First-principles data

DFT (PBEsol) gives Ti3SeS2 [Cm] (-1.6% uniaxial strain along [100]) a theoretical band gap of 0.00 eV. HSE06@PBE gives KAlMo2O8 [P-3m1] a theoretical band gap of 5.75 eV. GW (G₀W₀@PBE) predicts that h-BN [P63/mmc] has a theoretical band gap of 4.92 eV. Experiment gives it a band gap of 6.4 eV (hexagonal, approximate). DFT (PBEsol) gives orthorhombic HfSiC₂ [Pmm2] a theoretical band gap of 0.00 eV. PBEsol+SOC predicts that tetragonal RhPt [P4/mmm] has a theoretical band gap of 0.00 eV. r²SCAN0 predicts that orthorhombic LaSO [Cmce] has a theoretical band gap of 3.39 eV. Experiment gives it a band gap of 2.56 eV (powder, diffuse reflectance). rev-vdW-DF2 predicts that hexagonal GaBP₂ [P6̄m2] has a theoretical band gap of 0.84 eV. DFT (PBEsol) predicts that Ruddlesden-Popper strontium orthotitanate [I4/mmm] (at a pressure of 8 GPa) has a theoretical band gap of 2.05 eV. As measured, Sr2TiO4 (I4/mmm) at ambient pressure has a band gap of 3.5 eV (powder, UV-Vis against BaSO4). HSE06@PBE predicts that antifluorite beryllium carbide has a theoretical band gap of 1.91 eV. DFT (PBE) gives rhombohedral InAlMgO₄ [R3m] (shear strain of +4.5% between the [112̄0] and [0001] directions) a theoretical band gap of 2.42 eV. WC predicts that Ge3Si3N8 [Pm] has a theoretical band gap of 3.18 eV. DFT (PBEsol) predicts that a 2D form of SnHgSeTe (remark: doubtful: the gap is so narrow that the bands may be crossed or inverted) has a theoretical band gap of 0.08 eV. DFT (PBE) predicts that tetragonal Ti₃VO₈ [P4̄m2] (uniaxial [001] strain of -0.8%) has a theoretical band gap of 0.00 eV. HSEsol predicts that D019 trititanium aluminide has a theoretical band gap of 0.00 eV. As measured, it has a band gap of 0 eV (metallic, no gap). DFT (PBE) gives monoclinic In₅AlSb₆ [Cm] (uniaxial [010] strain of +0.75%) a theoretical band gap of 0.00 eV. DFT (PBE) predicts that monoclinic Sc₄AlInN₆ [C2] has a theoretical band gap of 1.08 eV. PBEsol+SOC predicts that monoclinic W₂NbMoGe₂Si₆ [Pm] (+2% (001) biaxial strain) has a theoretical band gap of 0.00 eV. HSE06@PBE predicts that orthorhombic MgGeO₂ [Pnma] has a theoretical band gap of 1.96 eV. DFT-LDA predicts that monoclinic ordered Sn₀.₇₅Ge₀.₂₅Se₂ [C2/m] (remark: doubtful: the gap is so narrow that the bands may be crossed or inverted) has a theoretical band gap of 0.13 eV. r2SCAN meta-GGA gives cubic strontium titanate [Pm3̄m] a theoretical band gap of 2.26 eV. Measurements on it find a band gap of 3.27 eV (perovskite). DFT (PBEsol) predicts that cubic TiSiO₄ (titanium orthosilicate) [F4̄3m] has a theoretical band gap of 4.09 eV. DFT (PBE) gives trigonal TiTa₄NbC₆ [P3m1] a theoretical band gap of 0.00 eV. mBJ predicts that brookite titanium dioxide has a theoretical band gap of 3.26 eV. When it is measured, the band gap is 3.2 eV (brookite, approximate). r2SCAN meta-GGA predicts that rhombohedral MnVO₃ [R3c] (remark: doubtful: it relaxed to a cell whose proportions differ from the given one's by over 8%) has a theoretical band gap of 0.00 eV. HSE06 hybrid DFT predicts that orthorhombic In₂Ga₂PBi₃ [Pmm2] has a theoretical band gap of 0.00 eV. r²SCANh gives orthorhombic GeSi₂ [Imm2] a theoretical band gap of 1.19 eV. DFT (PBEsol) predicts that rhombohedral ordered LiTa₀.₅Nb₀.₅O₃ [R3] (+2% biaxial strain parallel to (0001), zero out-of-plane strain) has a theoretical band gap of 3.40 eV. mBJ gives normal spinel zinc orthostannate a theoretical band gap of 2.11 eV. PBE+D3(BJ) predicts that a 2D form of HfSe₂ (hafnium diselenide) has a theoretical band gap of 0.51 eV. HSE06 hybrid DFT predicts that hexagonal Ga₂NP [P6̄m2] (remark: doubtful: the step to a band edge, which was taken from another method's bands, may not hold here) has a theoretical band gap of 0.00 eV. WC gives hexagonal VNb₂CN₂ [P6̄m2] a theoretical band gap of 0.00 eV. DFT (PBEsol) gives hexagonal ZrN (zirconium nitride) [P6₃/mmc] (+1.5% (0001) biaxial strain) a theoretical band gap of 0.00 eV. Experimentally, unstrained ZrN (phase not stated) has a band gap of 0 eV (metallic, no gap).